Computed values

DFT-PBEsol gives ZrNb3O8 [#21] a D_calc of 5.647 g/cm3, an average nearest-neighbor distance ⟨dNN⟩ of 2.008 Å, an a-axis lattice constant of 5.706 Å, a length of lattice vector b of 8.987 Å, a c lattice constant of 5.710 Å and a mean Nb-site bond distance (CN = 6) of 2.046 Å.
DFT-PBEsol predicts that FePb2 [#136] has a D_calc of 11.05 g/cm3, an average nearest-neighbor distance ⟨dNN⟩ of 2.573 Å, an a-axis lattice constant of 6.464 Å, a c lattice constant of 3.384 Å and a mean Pb-site bond distance (CN = 3) of 2.603 Å.
DFT-PBE gives ZrHfN2 [P-6m2] a D_calc of 10.38 g/cm3, an average nearest-neighbor distance ⟨dNN⟩ of 2.278 Å, an a-axis lattice constant of 3.171 Å, a c lattice constant of 5.469 Å and a mean Hf-site bond distance (CN = 6) of 2.272 Å.
DFT-PBEsol gives rock-salt PbTe [Fm-3m] (+1.2% uniaxial strain along [001]) a D_calc of 8.275 g/cm3, an average nearest-neighbor distance ⟨dNN⟩ of 3.213 Å, a minimum first-shell coordination distance d_min of Pb of 3.213 Å, a distance from Pb to its farthest first-shell neighbor of 3.253 Å and an average transverse strain of -0.041 %. In the lab, unstrained PbTe (cubic, Fm-3m) shows a density of 8242 kg/m³ (300 K).
DFT-PBE predicts that hexagonal LaH3O3 [P63/m] has a D_calc of 4.335 g/cm3, an average nearest-neighbor distance ⟨dNN⟩ of 1.202 Å, an a-axis lattice constant of 6.610 Å, a c lattice constant of 3.845 Å and a mean La-site bond distance (CN = 15) of 2.727 Å. As measured, it has a density of 4453 kg/m³ (hexagonal) and a = 6.523, c = 3.855 Å (hexagonal).
DFT-r2SCAN gives NiCo2Si6 [#164] a D_calc of 5.058 g/cm3, an average nearest-neighbor distance ⟨dNN⟩ of 2.283 Å, an a-axis lattice constant of 3.770 Å, a c lattice constant of 9.204 Å and a mean Ni-site bond distance (CN = 8) of 2.327 Å.
DFT-PBE gives Ca3Hg2 [#127] a D_calc of 5.607 g/cm3, an average nearest-neighbor distance ⟨dNN⟩ of 3.249 Å, an a-axis lattice constant of 8.623 Å, a c lattice constant of 4.154 Å and a mean first-shell distance ⟨R⟩ for the Ca site of 3.289 Å. As measured, it has a = 8.476, c = 4.197 Å (U3Si2 type).
DFT-PBEsol predicts that Bi2Ga2AlN5 [#119] has a D_calc of 7.589 g/cm3, an average nearest-neighbor distance ⟨dNN⟩ of 2.036 Å, an a-axis lattice constant of 3.370 Å, a c lattice constant of 25.22 Å and a mean Bi-site bond distance (CN = 4) of 2.356 Å.
DFT-PBEsol predicts that NaLiTaNbO6 [#146] has a D_calc of 5.869 g/cm3, an average nearest-neighbor distance ⟨dNN⟩ of 1.975 Å, an a-axis lattice constant of 5.336 Å, a c lattice constant of 13.76 Å and a mean Na-site bond distance (CN = 12) of 2.762 Å.
DFT-PBE predicts that molybdenum mononitride [#189] has a D_calc of 8.398 g/cm3, an average nearest-neighbor distance ⟨dNN⟩ of 2.035 Å, an a-axis lattice constant of 5.143 Å, a c lattice constant of 2.847 Å and a mean first-shell distance ⟨R⟩ for the Mo site of 2.108 Å. Experiment gives MoN (hexagonal) a density of 9.2 g/cm³ (298 K).
DFT-PBEsol gives Ag2MgC2O6 [#148] a D_calc of 4.985 g/cm3, an average nearest-neighbor distance ⟨dNN⟩ of 1.559 Å, an a-axis lattice constant of 4.952 Å, a c lattice constant of 16.95 Å and a mean Ag-site bond distance (CN = 6) of 2.523 Å.
DFT-PBE gives Sn3Ge2C [#156] a D_calc of 5.939 g/cm3, an average nearest-neighbor distance ⟨dNN⟩ of 2.384 Å, an a-axis lattice constant of 3.561 Å, a c lattice constant of 13.07 Å and a mean C-site bond distance (CN = 4) of 2.153 Å.
DFT-PBEsol gives ScBAs2 [P3m1] a D_calc of 4.782 g/cm3, an average nearest-neighbor distance ⟨dNN⟩ of 2.211 Å, an a-axis lattice constant of 3.309 Å, a c lattice constant of 7.528 Å and a mean first-shell distance ⟨R⟩ for the As site of 2.050 Å.
r2SCAN+rVV10 gives CuSn2ZnO4 [P4mm] a D_calc of 6.334 g/cm3, an average nearest-neighbor distance ⟨dNN⟩ of 2.030 Å, an a-axis lattice constant of 3.805 Å, a c lattice constant of 7.794 Å and a mean Cu-site bond distance (CN = 4) of 1.931 Å.
DFT-PBEsol gives GaAlNSb [#160] a D_calc of 5.279 g/cm3, an average nearest-neighbor distance ⟨dNN⟩ of 2.119 Å, an a-axis lattice constant of 3.550 Å, a c lattice constant of 20.10 Å and a mean N-site bond distance (CN = 4) of 2.041 Å.
DFT-PBE gives YTlO3 [#155] a D_calc of 7.536 g/cm3, an average nearest-neighbor distance ⟨dNN⟩ of 2.245 Å, an a-axis lattice constant of 5.789 Å, a c lattice constant of 15.54 Å and a mean Tl-site bond distance (CN = 6) of 2.341 Å.
DFT-PBE gives CaRu2HfO6 [#155] a D_calc of 7.632 g/cm3, an average nearest-neighbor distance ⟨dNN⟩ of 2.040 Å, an a-axis lattice constant of 5.662 Å, a c lattice constant of 12.15 Å and a mean Ru-site bond distance (CN = 6) of 2.049 Å.
PBE+D3(BJ) gives calcium chloride [#166] a D_calc of 2.253 g/cm3, an average nearest-neighbor distance ⟨dNN⟩ of 2.745 Å, an a-axis lattice constant of 4.111 Å, a c lattice constant of 16.76 Å and a mean Ca-site bond distance (CN = 6) of 2.745 Å. When CaCl2 (hydrophilite, Pnnm) is measured, the density is 2.17 g/cm³ (synthetic, calculated from lattice constants, X-ray cell).
DFT-PBE predicts that HfTa2V4N7 [#12] has a D_calc of 10.01 g/cm3, an average nearest-neighbor distance ⟨dNN⟩ of 2.052 Å, an a-axis lattice constant of 9.977 Å, a length of lattice vector b of 3.020 Å, a c lattice constant of 9.319 Å and a conventional unit-cell parameter β of 95.63 deg.
DFT-PBEsol gives Ti2MnFe [#123] a D_calc of 6.825 g/cm3, an average nearest-neighbor distance ⟨dNN⟩ of 2.536 Å, an a-axis lattice constant of 2.927 Å, a c lattice constant of 5.866 Å and a mean Fe-site bond distance (CN = 8) of 2.537 Å.
DFT-PBE gives Cr [Fm-3m] a D_calc of 7.268 g/cm3, an average nearest-neighbor distance ⟨dNN⟩ of 2.561 Å, an a-axis lattice constant of 3.622 Å and a minimum distance from Cr to any other atom of 2.561 Å. When Cr (Fm-3m) is measured, a = 3.68 Å (diffraction). When Cr (bcc, Im-3m) is measured, the density is 7.1 g/cm³ (293 K).
DFT-PBEsol gives GeHf2C2Sn [Imm2] a D_calc of 8.447 g/cm3, an average nearest-neighbor distance ⟨dNN⟩ of 2.245 Å, an a-axis lattice constant of 3.590 Å, a length of lattice vector b of 11.22 Å, a c lattice constant of 5.585 Å and a mean Hf-site bond distance (CN = 3) of 2.149 Å.
DFT-r2SCAN gives rock-salt yttrium arsenide [#225] a D_calc of 5.506 g/cm3, an average nearest-neighbor distance ⟨dNN⟩ of 2.912 Å, an a-axis lattice constant of 5.825 Å and a mean As-site bond distance (CN = 6) of 2.912 Å. In the lab, YAs (Fm-3m) shows a density of 5.59 g/cm³ (cubic) and a = 5.786 Å (NaCl type).
DFT (LDA) gives cubic diamond (carbon) a D_calc of 3.602 g/cm3, an average nearest-neighbor distance ⟨dNN⟩ of 1.532 Å, an a-axis lattice constant of 3.538 Å and a mean C-site bond distance (CN = 4) of 1.532 Å. In experiments on it, the density is 3.5 g/cm³ (diamond (bort)) and a = 3.56 Å (diamond).